compound; symmetry; case; measured; functional; remark; result
wurtzite gallium monoarsenide; #186; -; GaAs (zincblende, F-43m): band gap 1.42 eV (297 K, earlier measurement quoted from literature); HISS; -; computed band gap Eg 1.76 eV
NaCd2AlSe4; #82; at 2 gigapascals; -; GGA-PBEsol; -; "lowest q = 0 optical phonon frequency ν_opt (minus sign if imaginary) 34.21 cm-1; mean electronic dielectric constant ε∞ 5.980; directionally averaged long-wavelength refractive index 2.445; ne − no -0.019"
TeS; #1; -; -; GGA-PBEsol; doubtful; "mean electronic dielectric constant ε∞ 21.87; directionally averaged long-wavelength refractive index 4.676"
NbSn; #198; -; -; HSE; -; DOS within ~0.2 eV of EF 0.344 states/eV per atom
Ni2AuIn2; P3m1; -; -; PET-OMat-S (machine-learned potential); -; lowest q = 0 optical phonon frequency ν_opt (minus sign if imaginary) 80.15 cm-1
LaPdBi; F-43m; -; -; r²SCAN; -; E_f -1.11 eV/atom
TiTaN; #123; -; -; PET-OMat-S (machine-learned potential); -; mean atomic volume 12.8 Å3/atom
NiAu2CuSn2; Immm; +2.25% uniaxial strain along [001], other dimensions held; -; r²SCAN; -; lowest q = 0 optical phonon frequency ν_opt (minus sign if imaginary) 44.22 cm-1
Co2HfGe2; #139; -; -; HSE; without LO-TO splitting; top zone-centre optical mode 349 cm-1
LaCu2HgSi; #107; -; -; PET-OMat-S (machine-learned potential); -; "second-order elastic constant C44 8.60 GPa; ν_VRH 0.404; polycrystalline longitudinal elastic wave velocity vl 3.607 km s⁻¹; transverse wave speed cT in a polycrystalline solid 1.447 km s⁻¹; Debye characteristic temperature from elastic data 181.4 K"
MnGa2Se4; I-4; -3.6% biaxial strain in the (001) plane, other dimensions held; -; GGA-PBEsol; -; lowest q = 0 optical phonon frequency ν_opt (minus sign if imaginary) 68.87 cm-1
HfTiZnIn; #99; under biaxial strain of +2.4% in the (001) plane; -; DFT-LDA; -; "DOS within ~0.2 eV of EF 0.943 states/eV per atom; mean carrier speed at the Fermi energy 2.461 10⁵ m/s; strain energy Es 7.181 meV per atom; mean in-plane stress σ∥ (positive = tensile) 1.931 GPa"